ordered HgS0.25Se0.25Te0.5 (R3m)
functional: PET-OMAD-S (machine-learned potential)
E_f: -0.14 eV/atom

ordered Na0.5Li0.5TaO3 (R32)
functional: HSE06@PBE
computed minimum vertical band gap: 4.925 eV

CdMnBi2 (P4/nmm)
functional: HSE03
computed electronic band gap: 0.00 eV

GaAlTe3 (Cm)
functional: PBEsol+D3
remark: doubtful: the gap is so narrow that the bands may be inverted
hole effective mass mh* harmonically averaged over directions: 0.467 m_e

Ta2Si4C5 (R-3m)
functional: r2SCAN meta-GGA
N(E) within ~0.4 eV of EF: 0.166 states/eV per atom

ordered Ba0.5Sr0.5TiO3 (P4/mmm), [110], [001] shear strain component = +4.5%
functional: r2SCAN meta-GGA
computed minimum vertical band gap: 2.375 eV
measured: Ba0.5Sr0.5TiO3 (alloy, Pm-3m): smallest direct gap 3.96 eV (film, optical transmittance)

Al2CuSn (P4mm)
functional: r2SCAN meta-GGA
N(E) within ~0.2 eV of EF: 0.300 states/eV per atom

K3TeF (Pm-3m), biaxially strained by -2.4% in the (001) plane
functional: DFT (PBEsol)
hole effective mass mh* harmonically averaged over directions: 0.619 m_e
ΔE vs. the undeformed cell: 6.223 meV atom⁻¹
average of the two in-plane principal stresses (tension taken as positive): -1.434 GPa

Co2PtNi2 (R-3m), biaxially strained by +0.8% in the (0001) plane
functional: DFT (PBEsol)
a-axis lattice constant: 2.591 Å
unit-cell parameter c: 30.38 Å
density ρ: 12.13 g cm⁻³
avg. NN distance rNN: 2.458 Å
shortest Pt–neighbor distance in the first coordination shell: 2.591 Å
maximum first-shell bond length around platinum: 2.636 Å

MgNi3O4 (R-3m), under 3 GPa
functional: DFT (PBEsol)
cell volume per atom: 8.7 Å3/atom

Al2AsSb (P3m1)
functional: HSE06 hybrid DFT
computed electronic band gap: 1.01 eV

Li2ZnMnO4 (P-6m2)
functional: DFT (PBE)
computed electronic band gap: 0.00 eV